Compound & Symmetry & Case & Functional & Remark & Calculated band gap [eV] & expt. \\
\hline
Fe(N$_2$H$_5$)$_2$(SO$_4$)$_2$ & No. 2 & - & hybrid DFT (HSE06) & - & 4.22 & - \\
VBe$_8$Sn$_3$Si$_4$P$_{16}$ & No. 82 & - & HSEsol & - & 1.07 & - \\
V6O13 & C2/m & - & hybrid DFT (HSE06) & - & 0.00 & V6O13 (phase not stated): band gap = 0.12 eV (100 K, insulating phase, approximate, angle-integrated photoemission gap, soft X-ray photoemission) \\
Ir$_{16}$O$_{45}$(NO$_3$) & No. 155 & spin polarization neglected & DFT (r2SCAN) & - & 0.00 & - \\
Rb$_3$SnBr$_6$ & No. 148 & - & DFT (r2SCAN) & - & 0.75 & - \\
Au2S & Pn-3m & - & G0W0 with spin-orbit coupling & - & 2.88 & - \\
Hf$_4$Os$_7$Ge$_6$ & No. 229 & - & hybrid DFT (HSE06) & - & 0.12 & - \\
spinel CdGa$_2$O$_4$ & No. 227 & - & hybrid DFT (HSE06) & - & 3.45 & band gap = 3.5 eV (powder, diffuse reflectance) \\
DyGaO3 & Pnma & - & hybrid DFT (HSE06) & 4f levels left out & 5.74 & - \\
Pt$_3$In$_2$Bi & No. 63 & - & HSE06 with spin-orbit coupling & - & 0.00 & - \\
Tl$_2$SnCl$_4$F$_2$ & No. 12 & - & HSE06+D3 & - & 4.77 & - \\
Ag$_2$CuAsS$_4$ & No. 121 & - & hybrid DFT (HSE06) & - & 1.29 & - \\